Calculated properties

* In2SeS (P63mc): HISS average electron effective mass 0.16 m₀
* Fe2BiScO6 (Amm2), neutral vacancy on the O sublattice (V_{O}) (next to 2 Fe and 1 Sc), 30-atom simulation cell: r²SCAN+rVV10 (remark: not the ground state) calculated largest gap near E_F 0.793 eV, calculated HOMO-LUMO energy gap ΔE_HL 0.793 eV
* lithium niobate-type ZnGeO3, Sn at the Ge position (Sn_{Ge}), 1 in every 8 substituted: HSE calculated largest gap near E_F 3.547 eV, calculated HOMO-LUMO energy gap ΔE_HL 3.547 eV
* Zn4Pd4Ba3 (001) surface (I-43m), 7.9 Å thick film: HSE E_vac − E_F 3.6 eV
* Al3GaIn2Sb6 (Pm), neutral vacancy on the Sb sublattice (V_{Sb}) (site 5 of 6), 24-atom simulation cell: GGA-PBEsol calculated HOMO-LUMO energy gap ΔE_HL 0.000 eV
* hafnon (HfSiO4), (110) facet, 7.0 Å thick film: GGA-PBEsol E_surf 1.4 J m-2
* Cr3V (P4/mmm), neutral antisite Cr on the vanadium sublattice (Cr_{V}), 32-atom simulation cell: HISS DOS within ~0.4 eV of E_F 0.415 states/eV per atom
* HfSrB2C2 (11-20) surface (P-3m1), 7.4 Å thick film: PET-MAD-S 1.6 (machine-learned potential) E_surf 1.0 J m-2
* SrHOI (C2/m): GGA-PBEsol K_0 25 GPa
* α-Mg2C3: GGA-PBEsol K_0 93 GPa [experiment: Mg2C3 (β, monoclinic, C2/m): bulk modulus = 103 GPa]
* Cu3P2O8 (R3): GGA-PBEsol (remark: not the ground state) largest local spin magnetic moment μ_spin 0.622 Bohr magnetons [experiment: Cu3P2O8 (P-1): ordered moment = 0.68 μB (for Cu)]
* Ti2WNbO8 (Cmm2), neutral antisite Nb on the Ti sublattice (Nb_{Ti}) (site 2 of 2), 24-atom simulation cell: r²SCAN mean outward relaxation of the nearest neighbours around the defect 0.012 angstrom, maximum host-atom displacement Δr_max 0.067 angstrom